| Formula | Space group | Functional | Remark | Result | lab value |
|---|---|---|---|---|---|
| Al4As3Sb | Pmm2 | DFT-PBEsol | doubtful | relative permittivity εr (electronic contribution, averaged over directions) 10.46; directionally averaged long-wavelength refractive index 3.235 | - |
| AlBN2 | P-4m2 | DFT-PBE | - | relative permittivity εr (electronic contribution, averaged over directions) 4.809; directionally averaged long-wavelength refractive index 2.193; birefringence (ne − no) 0.007 | - |
| Al3BP4 | P-43m | DFT-r2SCAN | - | relative permittivity εr (electronic contribution, averaged over directions) 8.331; directionally averaged long-wavelength refractive index 2.886; birefringence (ne − no) 0.000 | - |
| Al4As2PSb | Pm | DFT-PBE | doubtful | relative permittivity εr (electronic contribution, averaged over directions) 10.05 | - |
| lutetium bismuth aluminum oxide (LuBiAl2O6) | R3 | DFT-PBE | - | relative permittivity εr (electronic contribution, averaged over directions) 5.153; directionally averaged long-wavelength refractive index 2.270; birefringence (ne − no) -0.017 | - |
| magnesium zinc sulfide (Mg3ZnS4) | P-43m | DFT-PBE | - | relative permittivity εr (electronic contribution, averaged over directions) 4.438; directionally averaged long-wavelength refractive index 2.107; birefringence (ne − no) 0.000 | - |
| Cs2Al2S3O | R-3m | DFT-PBE | - | relative permittivity εr (electronic contribution, averaged over directions) 3.706; directionally averaged long-wavelength refractive index 1.925; birefringence (ne − no) -0.150 | - |
| yttrium scandium fluoride (YSc2F9) | P-3m1 | DFT-PBE | - | relative permittivity εr (electronic contribution, averaged over directions) 2.128; directionally averaged long-wavelength refractive index 1.459; birefringence (ne − no) 0.000 | - |
| cubic BaZrO3 | Pm-3m | DFT-PBE | - | relative permittivity εr (electronic contribution, averaged over directions) 4.875; directionally averaged long-wavelength refractive index 2.208; birefringence (ne − no) 0.000 | electronic permittivity 4 |
| SnGe2N4 | P21/m | DFT-PBEsol | doubtful | relative permittivity εr (electronic contribution, averaged over directions) 5.733; directionally averaged long-wavelength refractive index 2.394 | - |
| sodium niobium oxide (NaNbO3) | C2/c | DFT-PBEsol | - | relative permittivity εr (electronic contribution, averaged over directions) 3.885; directionally averaged long-wavelength refractive index 1.971 | - |
| yttrium aluminum oxide (YAlO3) | R32 | DFT-PBE | - | relative permittivity εr (electronic contribution, averaged over directions) 3.928; directionally averaged long-wavelength refractive index 1.982; birefringence (ne − no) -0.079 | YAlO3 (Pnma): refractive index 1.95, size of the birefringence 0.017 (single crystal, at 589 nm); YAlO3 (orthorhombic distorted perovskite (Pbnm), Pnma): electronic permittivity 3.677 (single crystal, along a, 300 K, spectroscopic ellipsometry) |